formula, space group, case, theory, remark, result, experimental value
B1 NaF, -, -, LAK, -, polycrystalline shear modulus G 37.3 GPa; E (polycrystalline average) 93.6 GPa; Poisson coefficient ν in the isotropic approximation 0.256; C11 144 GPa; C12 24.1 GPa; C13 24.1 GPa, "shear modulus 31 GPa (polycrystal, 298 K), Young's modulus 79.01 GPa (single crystal), Poisson's ratio 0.236 (isotropic average of measured elastic constants), C11 97 GPa (cubic, single crystal, 298 K), C12 24.2 GPa (cubic, single crystal, 298 K)"
α-ThSi2-type LaSi₂, -, -, vdW-DF2, -, unit cell dimension a 4.531 Å; cell length c 13.876 Å, "a = 4.3, c = 13.84 Å"
trigonal EuZn₂P₂, No. 164, -, BLYP, -, longitudinal sound speed 4.42 km s⁻¹; shear-wave speed 2.62 km s⁻¹; Debye temperature (Θ_D) 311 K, -
scheelite ZrGeO₄, -, -, PBE0, -, calculated E_g 6.6 eV, -
rhombohedral KAl₃(SO₄)₂(OH)₆, No. 166, -, revTPSS, -, ΔE_f -1.8 eV/atom, formation enthalpy -5169.7 kJ/mol (298.15 K)
RbInS2, C2/c, on the r2SCAN+rVV10 structure, PBE0, -, calculated direct band gap 3.96 eV, -
braunite (Mn₇SiO₁₂), -, -, B3LYP, -, ΔE_f -2.2 eV/atom, "formation enthalpy -4261 kJ/mol (braunite, powder, 298.15 K, phase equilibrium with third-law analysis)"
monoclinic NaSb, No. 14, -, r²SCAN0, -, ΔE_f -0.5 eV/atom, "formation enthalpy -15.8 kcal/mol, or -0.343 eV/atom (monoclinic, 298 K)"
rock-salt KBr, Fm-3m, -, HSEsol, -, ΔE_f -1.9 eV/atom, "formation enthalpy -2.03 eV/atom (NaCl type, 298 K)"
Cr₂GeC MAX phase, No. 194, -, HSE06+D3, -, ΔE_f 0.0 eV/atom, -
NaCl-type InTe, -, -, revTPSS, "the same as without the splitting, since it is a metal in revTPSS", highest Γ-point phonon frequency including LO-TO splitting 88.1 cm^-1, -
CsBi3Se5, Pnma, -, r²SCAN-L, -, ΔE_f -0.7 eV/atom, -
beryllonite (NaBePO4), P21/c, -, r²SCAN+rVV10, -, unit cell dimension a 8.082 Å; b-axis lattice constant 7.742 Å; cell length c 16.251 Å; unit cell parameter beta 119.78 deg, -
alpha-MnMoO₄, -, -, LDA, it relaxed far from the starting structure, average volume per atom 12 Å^3/atom, volume 14.23 Å³/atom (diffraction)
B2 TlCl, -, -, "r²SCAN+rVV10, corrected for spin-orbit coupling", -, ΔE_f -1.1 eV/atom, formation enthalpy -204.1 kJ/mol (298 K)
orthorhombic SrPbO3, Pnma, -, vdW-DF3-opt2, -, ΔE_f -1.9 eV/atom, "formation enthalpy -949.4 kJ/mol (powder, 298.15 K, isoperibol solution calorimetry in 6M HCl)"
aragonite CaCO₃, No. 62, -, PBE0, -, calculated direct band gap 7.04 eV, -
Ba2GdNbO6, I4/m, -, PBE, -, site-resolved spin magnetic moment of Gd 6.78 μB, -
rock salt NaBr, -, -, r²SCAN-L, -, calculated direct band gap 4.82 eV, "band gap 7.5 eV (NaCl structure, approximate value)"
dhcp La, No. 194, -, BLYP, -, unit cell dimension a 3.859 Å; cell length c 12.392 Å, "a = 3.75 Å (hcp, 298 K)"
CoP2, P21/c, -, r2SCAN, -, average volume per atom 13 Å^3/atom, -
rock salt PbSe, No. 225, -, HSE06, -, highest Γ-point phonon frequency including LO-TO splitting 147 cm^-1; longitudinal optical phonon frequency at the Γ point 147 cm^-1, "zone-centre LO phonon 133 cm⁻¹ (NaCl type, 300 K)"
monoclinic Na₂CdGe₂Se₆, No. 9, at the r2SCAN+rVV10 geometry, HSE06, -, calculated E_g 2.4 eV, -
orthorhombic CaH₂, -, -, revPBE+D3, -, calculated direct band gap 3.82 eV, -